CaGaGeH [P3m1] by r²SCAN+rVV10 → bulk modulus B_0 59 GPa
orthorhombic potassium silver phosphide K2AgP [No. 63] by r²SCAN → bulk modulus B_0 25 GPa
cubic CoSbS [No. 198] by r²SCAN+rVV10 → bulk modulus B_0 125 GPa
orthorhombic hafnium boride Hf5B6 [No. 65] by r²SCAN → bulk modulus B_0 215 GPa
orthorhombic titanium niobium oxide TiNbO4 [No. 65] by r²SCAN → bulk modulus B_0 228 GPa
monoclinic calcium aluminum germanide Ca2Al3Ge [No. 8] by r²SCAN+rVV10 → bulk modulus B_0 57 GPa
BiHg2I2 [P21/c] by r²SCAN+rVV10 → bulk modulus B_0 17 GPa
monoclinic zirconium beryllium boride Zr3Be2B4 [No. 12] by r²SCAN → bulk modulus B_0 197 GPa
orthorhombic Sr-Ag-Sn compound Sr3Ag6Sn5 [No. 71] by r²SCAN+rVV10 → bulk modulus B_0 62 GPa
Ta2Te2Se [P21/m] by r²SCAN → bulk modulus B_0 65 GPa
hexagonal Pa-Sc compound PaSc [No. 187] by r²SCAN+rVV10 → bulk modulus B_0 74 GPa
Tc3Co [P63/mmc] by r²SCAN → bulk modulus B_0 298 GPa
NaSc3(H2PO3)6(HPO3)2 [P-1] by r²SCAN+rVV10 → bulk modulus B_0 37 GPa
monoclinic yttrium indium telluride Y3InTe2 [No. 12] by r²SCAN+rVV10 → bulk modulus B_0 58 GPa
tetragonal Ti-Mn-Cd compound Ti3Mn2Cd [No. 123] by r²SCAN → bulk modulus B_0 139 GPa
VSCl [C2/m] by r²SCAN → bulk modulus B_0 24 GPa
rhombohedral B6P [No. 166] by r²SCAN → bulk modulus B_0 207 GPa; vs experimental value: bulk modulus 192 GPa (rhombohedral, alpha-boron related, powder, 300 K, synchrotron X-ray diffraction in diamond anvil cell)
orthorhombic scandium rhodium silicide ScRhSi2 [No. 62] by r²SCAN → bulk modulus B_0 150 GPa
monoclinic lithium bismuth niobium oxide LiBi4Nb3O14 [No. 15] by r²SCAN+rVV10 → bulk modulus B_0 115 GPa
scheelite-type KTcO4 [No. 88] by r²SCAN → bulk modulus B_0 25 GPa
trigonal mercury antimonide HgSb2 [No. 164] by r²SCAN+rVV10 → bulk modulus B_0 34 GPa
monoclinic Ge(SeO4)2 [No. 15] by r²SCAN+rVV10 → bulk modulus B_0 22 GPa
tetragonal barium niobium sulfide Ba2NbS4 [No. 139] by r²SCAN → bulk modulus B_0 65 GPa
hexagonal lanthanum lead arsenide La5Pb3As [No. 193] by r²SCAN → bulk modulus B_0 51 GPa
Sr2CeO4 [Pbam] by r²SCAN+rVV10 → bulk modulus B_0 107 GPa
Sc3GaS [Pnma] by r²SCAN → bulk modulus B_0 83 GPa
trigonal InGaTeO6 [No. 150] by r²SCAN → bulk modulus B_0 181 GPa
half-Heusler NiZnSb by PBEsol → bulk modulus B_0 113 GPa
orthorhombic MgScO(BO3) [No. 62] by r²SCAN → bulk modulus B_0 145 GPa
triclinic LaB2O4Cl [No. 2] by r²SCAN+rVV10 → bulk modulus B_0 83 GPa
monoclinic barium strontium cobalt nitride BaSrCoN2 [No. 12] by r²SCAN → bulk modulus B_0 44 GPa
tetragonal scandium tin oxide Sc3SnO [No. 127] by r²SCAN → bulk modulus B_0 103 GPa